Simulation summary

| compound | space group | system | functional | remark | result | experiment |
|---|---|---|---|---|---|---|
| wurtzite zinc telluride | - | +2.4% biaxial (0001) strain at constant perpendicular cell length | PBE | doubtful | average ε_∞ 9.091 | unstrained ZnTe (zincblende, F-43m): electronic permittivity = 7.3 |
| wurtzite ZnO | P63mc | +5.4% shear strain between [0001] and [11-20] | PBE | doubtful | average ε_∞ 5.804; long-wavelength refractive index n_∞ averaged over polarisation directions 2.409 | unstrained ZnO (wurtzite, P63mc): electronic permittivity = 3.75, refractive index = 2.029 (300 K, one of two principal indices) |
| CdZnSeTe | P3m1 | constrained to the MgZnSeTe lattice | PBEsol | doubtful | average ε_∞ 8.285; long-wavelength refractive index n_∞ averaged over polarisation directions 2.878 | - |
| Tl3AsSe2S | Cm | uniaxial strain ∥ [001]: +1.6%, transverse dimensions constant | PBE | doubtful | average ε_∞ 9.318; long-wavelength refractive index n_∞ averaged over polarisation directions 3.053 | - |
| cubic BaF2 | Fm-3m | - | PBE | - | average ε_∞ 2.358; long-wavelength refractive index n_∞ averaged over polarisation directions 1.536; birefringence (n_e − n_o) 0.000 | electronic permittivity = 2.09, refractive index = 1.48 |
| CdZnSSe | Pmc21 | - | PBEsol | doubtful | average ε_∞ 6.946; long-wavelength refractive index n_∞ averaged over polarisation directions 2.635 | - |
| AlN | Fm-3m | - | PBE | - | average ε_∞ 5.185; long-wavelength refractive index n_∞ averaged over polarisation directions 2.277; birefringence (n_e − n_o) 0.000 | AlN (P63mc): electronic permittivity = 4.6, refractive index = 2.15 (infrared) |
| TaSbO5 | Amm2 | - | PBEsol | - | average ε_∞ 4.708 | - |
| BeHgS2 | R3m | - | PBE | doubtful | average ε_∞ 7.693; long-wavelength refractive index n_∞ averaged over polarisation directions 2.774 | - |
| wurtzite BeO | P63mc | +3.38% shear strain between [0001] and [11-20] | PBE | - | average ε_∞ 3.097 | unstrained BeO (wurtzite, P63mc): electronic permittivity = 2.95 |
| GaSc2AlN4 | P2/m | - | PBE | doubtful | average ε_∞ 8.491; long-wavelength refractive index n_∞ averaged over polarisation directions 2.914 | - |
| Ag2ClBr | R-3m | +1.5% (0001) biaxial strain | PBE | doubtful | average ε_∞ 5.432 | - |
| tetragonal zirconium oxysulfide | - | +2% biaxial (001) strain at constant perpendicular cell length | PBE | doubtful | average ε_∞ 10.32; long-wavelength refractive index n_∞ averaged over polarisation directions 3.213 | - |
| tantala | Cmmm | - | PBEsol | - | average ε_∞ 5.513; long-wavelength refractive index n_∞ averaged over polarisation directions 2.348 | Ta2O5 (phase not stated): electronic permittivity = 4.84 (refractive index squared), refractive index = 2.24 (single crystal, at 514.5 nm) |
| zinc metastannate | R3c | +3% (0001) biaxial strain | LDA | doubtful | average ε_∞ 5.679; long-wavelength refractive index n_∞ averaged over polarisation directions 2.383 | - |
| scandium nitride | F-43m | constrained to the GaN lattice | PBEsol | - | average ε_∞ 7.306; long-wavelength refractive index n_∞ averaged over polarisation directions 2.703; birefringence (n_e − n_o) 0.000 | ScN (Fm-3m): electronic permittivity = 8.3 (film, spectroscopic ellipsometry); unstrained ScN (Fm-3m): refractive index = 2.46 |